Simulation summary

| compound | symmetry | case | method | theoretical Eg [eV] | observed |
|---|---|---|---|---|---|
| ordered MoSe0.5S1.5 | - | 2D sheet | LDA | 1.76 | - |
| ZnMg2Cl6 | No. 12 | - | LDA (VWN) | 4.34 | - |
| In3AlSbAs3 | No. 160 | - | MS2 | 0.32 | - |
| CoNi3Fe3Mn | No. 25 | - | r2SCAN | 0.00 | - |
| ordered Mg0.5Zn0.5O | No. 166 | - | PBE0@PBE | 4.88 | Mg0.5Zn0.5O (alloy): band gap 4.5 eV (film, metastable solid solution) |
| B2 thallium chloride | - | - | PBEsol | 1.79 | band gap 3.22 eV (indirect) |
| cubic K3Sb | Fm-3m | at 1.5 GPa | PBEsol | 1.19 | K3Sb (cubic, Fm-3m): band gap 1.4 eV (p-type photocathode) |
| wurtzite CdTe | P63mc | - | GW (G₀W₀@PBE) | 1.58 | CdTe (P63mc): band gap 1.47 eV (film, UV-Vis absorption) |
| SnZnNiCo | No. 99 | +2.4% (001) biaxial strain, out-of-plane dimension fixed | SCAN | 0.00 | - |
| Sn2S2SeTe | No. 156 | -1.5% axial strain in the [0001] direction | LDA | 0.00 | - |
| orthorhombic BaI2 | Pnma | - | PBE | 3.52 | - |
| SnHfS2Se2 | No. 156 | -3% (0001) biaxial strain | GW (G₀W₀@PBE) | 0.84 | - |
| palladium diarsenide | No. 139 | -1.2% (001) biaxial strain | LDA (VWN) | 0.00 | - |
| SnSi2O6 | No. 21 | +2% axial strain in the [010] direction | PBE | 3.31 | - |
| Zn2CdS3 | No. 156 | +1.5% axial strain in the [11-20] direction | HSE06@PBE | 2.34 | - |
| AgLiO | No. 139 | input structure in space group I-4m2 | HSEsol | 2.29 | - |
| ordered Sc0.8Al0.2N | No. 166 | - | r2SCAN | 0.56 | - |
| Ni2Pd2GeSi3 | No. 6 | -1% (001) biaxial strain | PBEsol | 0.00 | - |
| BaCaZr2O6 | Amm2 | on the lattice of BaSrZr2O6 | PBEsol | 3.32 | - |
| W2TaN3 | No. 190 | -1.2% (0001) biaxial strain | r2SCAN | 0.00 | - |
| AlGaIn2N4 | No. 156 | at 6 gigapascals | GW (G₀W₀@PBE) | 1.30 | - |
| GaAl2P2As | No. 156 | -1.5% (10-10) biaxial strain | PBE0@PBE | 2.39 | - |
| SrMgF4 | Pmn21 | - | HSE06@PBE | 8.22 | - |
| Ba2ZrTiO6 | Fm-3m | started as Fm-3m | HSEsol | 3.79 | Ba2ZrTiO6 (alloy, Pm-3m): band gap 3.3 eV (diffuse reflectance) |